Simulation summary

Within GFN1-xTB (tight binding), 2H-tungsten diselenide (uniaxial strain ε = -1.6% along [1-100]) is found to have a volume of 19 Å³ per atom. In the lab, unstrained WSe2 (P63/mmc) shows a volume of 20.26 Å³/atom (diffraction).
Within PET-OMat-S (machine-learned potential), NaLiFe2F6 [Amm2] (uniaxial strain ε = +2% along [001]) (remark: doubtful: it relaxed to a cell whose proportions differ from the given one's by over 8%) is found to have a volume of 12 Å³ per atom.
Within PET-MAD-S 1.6 (machine-learned potential), Ru7Rh3 [P3m1] (under biaxial strain of +1% in the (10-10) plane) is found to have a volume of 14 Å³ per atom.
Within GGA-PBEsol, KCuI3 [P63/mmc] is found to have a volume of 33 Å³ per atom.
Within SevenNet-0 (machine-learned potential), Rh2O3(II)-type indium oxide is found to have a volume of 13 Å³ per atom. When In2O3 (R-3c) is measured, the volume is 12.61 Å³/atom (diffraction).
Mg2PCl [R3m] was studied in PBE+D3(BJ), where its volume equals 24 Å³ per atom.
Within GGA-PBE, Hf2Zr3O10 [R-3m] is found to have a volume of 11 Å³ per atom.
Within GGA-PBEsol, WReS6 [P4/mmm] is found to have a volume of 25 Å³ per atom.